First-principles data

antiperovskite Sc₃InN (Pm3̄m, #221) was studied in GGA-PBEsol, where its cell volume per atom equals 17.2 Å³/atom. Measurements on Sc3InN (Pm-3m) find a volume of 17.60 Å³/atom (diffraction).

bcc Li (at p = 1 GPa) was studied in GGA-PBE, where its stiffness matrix element C44 equals 11.72 GPa and its isotropic Poisson ratio (VRH) equals 0.380. In experiments on Li (bcc, Im-3m) at ambient pressure, the C44 is 10.8 GPa (78 K) and the Poisson's ratio is 0.36.

AlBP2 (R3m) (-0.8% uniaxial strain along [0001]) was studied in HSE06@PBE, where its calculated direct band gap equals 2.350 eV.

B2 RbBr was studied in GGA-PBEsol, where its isotropic Poisson ratio (VRH) equals 0.259, its speed of sound (longitudinal, polycrystalline) equals 2.734 km s⁻¹, its transverse wave speed cT in a polycrystalline solid equals 1.560 km s⁻¹ and its elastic-constant Debye temperature TD equals 159.6 K. Experimentally, RbBr (B1, Fm-3m) has a longitudinal speed of sound of 2.58 km/s (polycrystal) and a transverse speed of sound of 1.37 km/s (polycrystal). Experimentally, RbBr (Fm-3m) has a Debye temperature of 130 K (298 K, from elastic constants). Experimentally, RbBr (rock salt, Fm-3m) has a Poisson's ratio of 0.298 (single crystal, 295 K, Hill average of single-crystal constants, ultrasonic pulse).

cubic Au1 Cs1 (Pm3̄m, #221) (-1.2% strain applied along the [001] axis) was studied in GGA-PBEsol (remark: without LO-TO splitting), where its ω_max(Γ) equals 60 cm^-1.

Within PET-OMAD-S (machine-learned potential), hcp Tc (P6₃/mmc, #194) is found to have a cell volume per atom of 14.0 Å³/atom. Experiment gives it a volume of 14.30 Å³/atom (diffraction).

Within GGA-PBEsol, tetragonal Ca1 F4 Sr1 (P4/mmm, #123) is found to have a cell volume per atom of 14.6 Å³/atom.

Within MACE-MPA-0 (machine-learned potential), hexagonal Mo1 Ru3 (P6̄m2, #187) is found to have an enthalpy of formation of 0.04 eV per atom.

tetragonal Cd1 S2 Zn1 (P4̄m2, #115) (+2.4% (001) biaxial strain) was studied in PET-OMAD-S+D3(BJ) (machine-learned potential) (remark: without LO-TO splitting), where its ω_max(Γ) equals 304 cm^-1.

Within HSE06@PBE, NaSrP (P-62m) is found to have a calculated direct band gap of 2.148 eV.

Within GGA-PBE, beta-MgPd₃ (Pm3̄m, #221) is found to have a calculated band-gap energy of 0.00 eV.

smithsonite (ZnCO₃) (R3̄c, #167) was studied in GGA-PBE, where its calculated direct band gap equals 4.543 eV.